BaCa3Pd (100) surface (space group I4mm), 11.4 Å thick film by r2SCAN+SOC (remark: doubtful: it includes the strain energy of another functional's geometry) => surface formation energy 0.47 J/m^2
InGaP2 (11-20) surface (space group P3m1), 6.0 Å thick film by HSE06@PBE => calculated electronic band gap 1.77 eV; vs experimental value: InGaP2 (phase not stated): band gap 1.83 eV (p-type layer in tandem cell)
CsRb2K2LiBi2 (space group R-3m) by AM05 (remark: doubtful: it includes the strain energy of another functional's geometry) => formation energy -0.36 eV/atom
ScRhNiZn (space group F-43m), Pd-for-Ni substitution, 1 out of 8 by HSEsol => density of states within about 0.4 eV of the Fermi energy 0.358 states/eV per atom
KAlSeS (space group C2) by HSE06+BSE => median optical transition energy 6.414 eV
VNi2Ga (100) surface (space group I4/mmm), 5.9 Å thick film by r²SCAN (remark: doubtful: it includes the strain energy of another functional's geometry) => surface formation energy 2.09 J/m^2
NaSO4 (space group P-1) by GGA-PBEsol => V/N 13.0 Å³/atom; vs experimental value: volume 12.66 Å³/atom (150 K, diffraction)
Sr2OsRhO6 (space group R-3) by OFR2 => magnetic moment per atom 0.29 μB/atom
NiC2N2SeS (space group Cm) by HSE => maximum spin magnetic moment on a single atom 1.548 μB
CdHgS2 (space group Pna2_1) by GGA-PBEsol => calculated E_g (direct) 0.285 eV
VAu3 (0001) surface (space group P6_3/mmc), 9.2 Å thick film by r²SCAN (remark: not the ground state) => surface formation energy 1.01 J/m^2
In2Ge2O7 (indium digermanate) (space group I4_1/amd), Bi-for-In substitution, 1 out of 8 by DSH => calculated max. energy gap near E_F 3.619 eV, calculated energy gap between occupied and unoccupied states 3.619 eV; vs experimental value: undoped In2Ge2O7 (C2/m): band gap 4.43 eV